AM05 gives a neutral H interstitial in TaCu [R-3m] (32-atom cell, Cu-rich) (remark: doubtful: it includes the strain energy of another functional's geometry) a formation energy of -0.36 eV.

HSE06 predicts that a two-dimensional structure of GeBiSbTe4 [R3m] (1L) (remark: doubtful) has an ionization energy of 5.50 eV.

B3PW91 gives Cu2ICl [P-4m2] a computed band gap of 2.17 eV.

LDA gives Cd substituting for In in In [Fm-3m] (1 in 27) a substitution energy of 0.18 eV.

PBEsol predicts that a phosphorus dopant on a carbon site (site 1 of 6) in TaSi5C6 [P3m1] (doped with 4.17% phosphorus) (remark: doubtful: the average over energy may be far from the value at the Fermi level itself, and can even change the other way) has a density of states within about 0.4 eV of the Fermi level of 0.174 states/eV per atom.

PBEsol predicts that a bismuth dopant on a germanium site in ordered Si0.5Ge0.25Sn0.25 [P3m1] (1 of 9 replaced) has a density of states within about 0.4 eV of the Fermi level of 0.197 states/eV per atom.

PBE0@PBE gives tetragonal BiOBr [P4/nmm] a computed band gap of 3.74 eV. Experimentally, it has a band gap of 2.75 eV (indirect).

PBEsol predicts that the (001) face of rock-salt CaS [Fm-3m] (film thickness 5.6 Å) has an ionization energy of 4.93 eV.

PET-OMat-S (machine-learned potential) predicts that the (110) face of half-Heusler TaCoSb (film thickness 10.5 Å) has a surface energy of 0.90 J/m².

PBEsol predicts that a (010) film of PdIn2 (about 7 Å thick ({100} on the underlying tetragonal axes), with Au for the outermost In) has a computed band gap of 0.00 eV.

r2SCAN predicts that Janus PtSSe [P3m1] (remark: doubtful) has a density of states within about 0.4 eV of the Fermi level of 0.157 states/eV per atom.

HSE06@PBE predicts that NbOI2 [C2] has a computed band gap of 1.56 eV. In the lab, NbOI2 (C2) shows an optical gap of 1.74 eV (nanostructure, 100 nm, optical absorption).